Simulation summary

We ran r2SCAN on Ba₂LaZrO₆ (space group C2/m) (at a pressure of 8 GPa) and found that its V/N is 16 Å³ per atom.
When FrYTe2 (space group P63/mmc) is calculated with r2SCAN, the V/N is 41 Å³ per atom.
When Rb₂MgGeTe₄ (space group I4̄2m) (-1.6% isotropic strain within the (100) plane) is calculated with r2SCAN, the V/N is 35 Å³ per atom.
When KAcPb₂Se₄ (space group I4/mmm) is calculated with PBEsol, the V/N is 30 Å³ per atom.
When MgPd5 (space group Cmmm) (at 3 GPa) is calculated with vdW-DF-cx, the V/N is 15 Å³ per atom.
We ran optPBE-vdW on Pb₂CdO₂ICl (space group Cm) and found that its V/N is 25 Å³ per atom.
When Ge₂Si (space group P3̄m1) (-0.75% isotropic strain within the (0001) plane) is calculated with MS2, the V/N is 22 Å³ per atom.
In the lab, CoSbS (Pmn21) shows a volume of 17.15 Å³/atom (diffraction). We ran HSE12s on costibite cobalt antimony sulfide (space group Pmn2₁) and found that its V/N is 17 Å³ per atom.
We ran r2SCAN on ordered RuAl₀.₅Ga₀.₅ (space group P4/mmm) and found that its V/N is 13 Å³ per atom.
We ran PET-OMat-S (machine-learned potential) on Pb2ScNbO6 (space group P4/mmm) and found that its V/N is 14 Å³ per atom.
When Ti3Mo3PtAl (space group R3) is calculated with HSE06, the V/N is 15 Å³ per atom.
Experimentally, TiTe2 (P-3m1) has a volume of 26.76 Å³/atom (diffraction). We ran r2SCAN on TiTe₂ (titanium ditelluride) (space group Fdd2) and found that its V/N is 30 Å³ per atom.
We ran LDA on In₄Bi (space group P3̄m1) and found that its V/N is 26 Å³ per atom.
When Cd4Zn2Se2Te3S (space group P1) (-1% biaxial strain in the (100) plane) is calculated with HSE06, the V/N is 29 Å³ per atom.
We ran r2SCAN on HfPdAuGa (space group F4̄3m) and found that its V/N is 17 Å³ per atom.
We ran WC on AgNi₂Au₂Sn (space group Imm2) and found that its V/N is 16 Å³ per atom.
Experiment gives unstrained LaInO3 (Pnma) a volume of 13.97 Å³/atom (295 K, diffraction). When perovskite lanthanum indate (-0.75% uniaxial deformation along [100]) is calculated with r2SCAN0, the V/N is 14 Å³ per atom.
We ran vdW-DF2 on BaMg₅P₄ (space group P3̄m1) (+0.75% uniaxial deformation along [11̄00]) and found that its V/N is 23 Å³ per atom.
When LuGaSe₂ (space group R3̄m) is calculated with HSE06, the V/N is 26 Å³ per atom.
We ran r2SCAN+D3(BJ) on Pt₃RhCu₂Al₆ (space group I4mm) (+2% isotropic strain within the (001) plane) and found that its V/N is 14 Å³ per atom.
When FrPtF₆ (space group R3̄m) (-1% isotropic strain within the (0001) plane) is calculated with PET-MAD-S 1.6 (machine-learned potential) (remark: doubtful: it relaxed to a cell whose proportions differ from the given one's by over 8%), the V/N is 18 Å³ per atom.
When Ca3SiO5 (Cm) is measured, the volume is 13.36 Å³/atom (diffraction). When Ca₃SiO₅ (tricalcium silicate) (space group P4̄3m) is calculated with BEEF-vdW, the V/N is 14 Å³ per atom.
When Mg₄ZnCdS₆ (space group C2/m) (at a pressure of 15 GPa) is calculated with PET-OMAD-S (machine-learned potential), the V/N is 15 Å³ per atom.
We ran r2SCAN on Y₂ZrInN (space group P4/mmm) and found that its V/N is 21 Å³ per atom.